First-principles data

Q: What does HSEsol give for AuBaSbTe3(010) surface in P21/m, #11 (4.4 Å film)?
A: The electron affinity χ is 3.6 eV.

Task: estimate the HSE06 result for Ag2SrTe2(100) surface in I4/mmm, #139 (4.2 Å film).
Answer: electron affinity χ 3.1 eV

Q: What does revTPSS give for Hg2MgS3(010) surface in Imm2, #44 (12.3 Å film)?
A: The electron affinity χ is 4.8 eV.

Task: estimate the vdW-DF3-opt2 result for BiAgF4(101) surface in P4/mmm, #123 (9.8 Å film).
Answer: electron affinity χ 4.4 eV

Task: estimate the rev-vdW-DF2 result for a sheet of Hf3Ti2S4Se6.
Answer: electron affinity χ 5.5 eV

Task: estimate the r2SCAN result for the (010) surface of K2Ti2O5 in C2/m (7.5 Å film).
Answer: electron affinity χ 1.7 eV

Q: What does LDA give for ScCsS2(11-20) surface in R3m, #160 (5.7 Å film)?
A: The electron affinity χ is 2.6 eV.

Task: estimate the HISS result for Au2SrSiSe4(100) surface in I222, #23 (9.8 Å film).
Answer: electron affinity χ 3.2 eV

Q: What does r²SCAN+D3(BJ) give for the (110) surface of HfS in I41md (13.1 Å film)?
A: The electron affinity χ is 2.8 eV.

Q: What does HISS+SOC give for LaAs2(001) surface in P21/c, #14 (15.2 Å film)?
A: The electron affinity χ is 3.2 eV.

Q: What does r²SCAN+D3(BJ) give for a sheet of W2Mo3S9Se in Cm (2 layers) (remark: doubtful)?
A: The electron affinity χ is 4.1 eV.

Q: What does PBEsol give for a two-dimensional (2D) nanosheet of MoCu2Se4?
A: The electron affinity χ is 4.3 eV.

Q: What does r²SCAN+rVV10 give for Ca3N2(100) surface in C2/m, #12 (12.1 Å film)?
A: The electron affinity χ is 2.0 eV.

Task: estimate the r²SCAN+rVV10 result for a two-dimensional (2D) nanosheet of ordered Sb2Se1.5Te1.5 in Cm, #8 (2 layers) (remark: doubtful).
Answer: electron affinity χ 4.7 eV

Q: What does rev-vdW-DF2 give for a sheet of Sb3AsS6 in Pmc21 (1 layer) (remark: doubtful)?
A: The electron affinity χ is 4.8 eV.

Measurements on ZnSe (cubic, F-43m) find an electron affinity of 4.09 eV.
Q: What does r2SCAN give for ZnSe(101) surface in P42/mnm, #136 (10.4 Å film)?
A: The electron affinity χ is 3.6 eV.

Q: What does HSE06 give for ordered Sn0.4Ge0.6Se0.2Te0.8(100) surface in Imm2, #44 (6.3 Å film)?
A: The electron affinity χ is 4.5 eV.

Q: What does HSEsol give for TiSi3C4(010) surface in Cm, #8 (4.7 Å film)?
A: The electron affinity χ is 4.4 eV.

Q: What does LDA give for AlGa2BAs4(010) surface in Cm, #8 (7.7 Å film)?
A: The electron affinity χ is 4.3 eV.

Q: What does HISS give for a sheet of MoO2Cl2 in Cc (2 layers)?
A: The electron affinity χ is 5.9 eV.

When Mg0.2Zn0.8O (P63mc) is measured, the electron affinity is 3.7 eV (film, UPS and UV-vis Tauc gap).
Q: What does TASK give for ordered Mg0.2Zn0.8O(010) surface in Immm, #71 (4.3 Å film)?
A: The electron affinity χ is 2.1 eV.

Q: What does TM give for ordered Mg0.2Cd0.8Se0.2Te0.8(010) surface in Cm, #8 (6.8 Å film)?
A: The electron affinity χ is 3.6 eV.

Q: What does SG4 give for a two-dimensional (2D) nanosheet of ordered BiSbSe1.5Te1.5 in P2/m, #10 (2 layers)?
A: The electron affinity χ is 4.8 eV.

Task: estimate the optB88-vdW result for ZrAg2Sr2S5(010) surface in C2/m, #12 (3.9 Å film).
Answer: electron affinity χ 3.5 eV